DFT results

r2SCAN gives CoRh₃O₆ (R3m) a D_calc of 7.06 g cm⁻³, an energy relative to competing phases of 30 meV/atom, a cohesive energy of 4.79 eV atom⁻¹ and an electronic density of states at the Fermi level N(E_F) of 0.25 per eV per atom.
diffusion Monte Carlo on cohesion (with LDA's fixed nodes, against r2SCAN+rVV10) gives AlSi₅B₂₃ (P1) a DMC correction to the cohesive energy of -0.27 eV atom⁻¹.
r2SCAN gives the (12-32) face of NiTi₆N₇ (R-3) an electron work function of 3.2 eV.
r2SCAN+U gives MnTi₂GeO₆ (R3) a D_calc of 4.70 g cm⁻³ and an energy relative to competing phases of 158 meV/atom.
HSE06 gives RbKAuBi (P2₁/m) a calculated min. direct gap of 1.47 eV and a calculated band gap with SOC of 1.20 eV.
r2SCAN+U gives BeMnO₂ (Pca2₁) a calculated band gap of 2.8 eV.
r2SCAN+rVV10 gives ScTaO₃S (P-1) an energy relative to competing phases of 58 meV/atom and a cohesive energy of 7.01 eV atom⁻¹.
r2SCAN+rVV10 gives AlO(NO₃) (Cmcm) a mean atomic volume of 10 Å3/atom.
r2SCAN gives Cu₂Ru₂O₅ (P1) a total magnetic moment per atom of 0.0 μB per atom.
r2SCAN gives spinel CuFeCr₄S₈ a formation enthalpy of -0.9 eV atom⁻¹.
r2SCAN gives ilmenite-type TiSnO₃ a bulk elastic modulus of 32 GPa. Measurements on it find a bulk modulus of 23 GPa (synchrotron powder diffraction in a diamond anvil cell to 19 GPa).
HSE06 predicts that FeGaAlRhO₆ (P3m1) has a calculated band gap of 2.1 eV.
r2SCAN+rVV10 gives Sc₂RuCd (Fm-3m) a calculated band gap of 0.0 eV.
optB86b-vdW predicts that rhombohedral Bi₂Te₃ has a formation enthalpy of -0.2 eV atom⁻¹. When Bi2Te3 (R-3m) is measured, the formation enthalpy is -0.16 eV/atom (298 K).
r2SCAN gives MnCoGa8 (Pm-3m) a maximum local moment m_max of 2.14 Bohr magnetons, a net magnetization of 0.16 T, an abs(P(E_F)) of 47 % and a magnetic energy difference ΔE = E_other − E_FM (lowest-energy other order) of 114.7 meV per magnetic atom.
r2SCAN predicts that FeIn₄Si₅ (P3m1) has a mean atomic volume of 21 Å3/atom.
r2SCAN predicts that Al4O5 (R-3m) has a mean atomic volume of 12 Å3/atom.
r2SCAN+rVV10 gives AlSiNSeF2 (P21/c) a formation enthalpy of -2.2 eV atom⁻¹.
r2SCAN predicts that the (011) face of Mg₂ZrB₄O₁₀ (Pc) (remark: may be polar) has a γ_surf of 1.6 J/m².
r2SCAN+rVV10 predicts that Zr₂CO₂ (P2₁/m) has a calculated band gap of 0.0 eV.
r2SCAN gives CaFeIn (I4/mmm) a mean atomic volume of 23 Å3/atom.
r2SCAN gives Mg3Ta2N4 (P63/mmc) a mean atomic volume of 12 Å3/atom.
derived from r2SCAN and from the RPA on formation and cohesion (on r2SCAN's orbitals) gives ordered Hf₀.₂₅Zr₀.₇₅O₂ (P-1) a ΔE_f(RPA) − ΔE_f(DFT) of 0.05 eV atom⁻¹.
r2SCAN gives BeSiN₂ (Pmc2₁) a formation enthalpy of -1.4 eV atom⁻¹.
r2SCAN gives TaPtCu (Imm2) a total magnetic moment per atom of 0.0 μB per atom.
spin-polarised G0W0 from HSE06 (with r2SCAN+U's spin-orbit coupling added) gives CuCdO₂ (P2/c) (start: HSE06) a fundamental gap from one-shot GW on top of HSE06 including spin–orbit effects of 1.34 eV, an exchange splitting of the conduction band minimum from G0W0 on top of HSE06 including spin-orbit coupling of 0.04 eV and a separation between the CBM and the lowest empty d state in spin-orbit-corrected one-shot GW starting from HSE06 of 2.07 eV.
HSE06 predicts that β-MgMoO₄ (C2/m) has a calculated band gap of 5.2 eV. Measurements on MgMoO4 (C2/m) find a band gap of 4.97 eV (single crystal, optical absorption edge).
r2SCAN+rVV10 predicts that the (11-20) face of Al₇Te₁₀ (R32) has a γ_surf of 0.3 J/m².
r2SCAN gives Ti₂FeIr (P4/mmm) a maximum local moment m_max of 1.76 Bohr magnetons, a net magnetization of 0.15 T, an abs(P(E_F)) of 42 % and a magnetic energy difference ΔE = E_other − E_FM (lowest-energy other order) of 22 meV per magnetic atom.
r2SCAN+DMFT at 600 K with a fixed double counting, paramagnetic predicts that Sc₄Co₂Pd₅Sn₄ (P-42m) (double counting: fixed, bands: r2scan, kelvin: 600) has a calculated paramagnetic-phase band gap from dynamical mean-field theory of 0.0 eV, a largest long-lived local moment of the paramagnet along a single axis from dynamical mean-field theory of 1.10 Bohr magnetons and a max. local √⟨m_z²⟩ (DMFT) of 1.59 Bohr magnetons.
PBEsol predicts that Ti5Mn4Al (P4/mmm) (remark: the magnetic order is undecided) has a total magnetic moment per atom of 0.1 μB per atom.
r2SCAN gives Pd₆Sn₂Ge (P-62m) a mean atomic volume of 16 Å3/atom.